DFT results

| formula | space group | system | expt. | theory | remark | result |
|---|---|---|---|---|---|---|
| Mg₃Sc₃Pd₂Au | - | (101̄0) thin film, about 12 Å thick (on the ordered crystal's own axes) | - | HSE06 | - | average DOS within approximately ±0.2 eV of the Fermi level 0.638 states/eV per atom |
| (100) W₂RuNi surface | I4/mmm | 7.6 Å film | - | PBEsol | - | work function 4.68 eV |
| (010) Sc₄N₂Se₃ surface | C2/m | 3.7 Å film | - | r2SCAN+SOC | doubtful: it includes the strain energy of another functional's geometry | surface energy 0.79 J/m2 |
| Zr2ZnSi | C2 | Nb substituting for Zr (next to 3 Si and 4 Zn), 1 in 14 | - | vdW-DF-cx | - | average DOS within approximately ±0.4 eV of the Fermi level 0.660 states/eV per atom |
| Lu₃ScC₃ | Cc | - | - | PBEsol | - | incompressibility 108 GPa |
| Zr₂FeIn | - | (110) thin film, about 9 Å thick (on the ordered crystal's own axes), with Al for the outermost In | - | HSE06 | - | average DOS within approximately ±0.2 eV of the Fermi level 0.434 states/eV per atom |
| Ir2B3 | P63/mmc | (10-10) surface, 5.4 Å film | - | r2SCAN+D3(BJ)-ATM | - | computed electronic band gap 0.00 eV |
| (100) UCu₂Si₂ surface | I4/mmm | 3.9 Å film | - | PBEsol+SOC | doubtful: differences from other cells or methods may come from unequal k-meshes, smearings or other settings | magnetization M 0.49 Bohr magnetons per atom |
| AuSnSb | Pbca | - | - | optPBE-vdW | doubtful: it includes the strain energy of another functional's geometry | enthalpy of formation -0.08 eV atom⁻¹ |
| wolframite-type ScNbO4 | P2/c | Er substituting for Sc, 1 in 4 | - | LDA+U | - | net spin magnetic moment per cell 3 Bohr magnetons; maximum atom-resolved spin moment 2.945 Bohr magnetons |
| paraelectric SbSI | - | neutral vacancy on the iodine sublattice, 24-atom cell | undoped SbSI (Pnma): band gap = 1.88 eV | rVV10 | - | computed largest gap near EF 0.835 eV; computed energy gap between occupied and unoccupied states 0.000 eV |
| A15 Ta₃Sn | - | - | - | r2SCAN+SOC | - | average DOS within approximately ±0.4 eV of the Fermi level 0.950 states/eV per atom |
| Zr₈Ga₄CN₃ | P3̄m1 | neutral vacancy on the nitrogen sublattice (site 1 of 2), 48-atom cell, from the pure elements | - | LDA | doubtful: it includes the strain energy of another functional's geometry | energy of formation 5.38 eV |
| OsRuP₄ | P2/m | - | - | r2SCAN+rVV10 | - | computed largest gap near EF 0.746 eV; computed energy gap between occupied and unoccupied states 0.746 eV |
| Li₆CuB₄O₁₀ | P1 | - | - | PBEsol | - | maximum atom-resolved spin moment 0.605 Bohr magnetons |
| FeAl₃Si₂ | Pbcn | germanium on the silicon site, 1 in 8 | - | r²SCAN | - | substitutional energy 0.24 eV |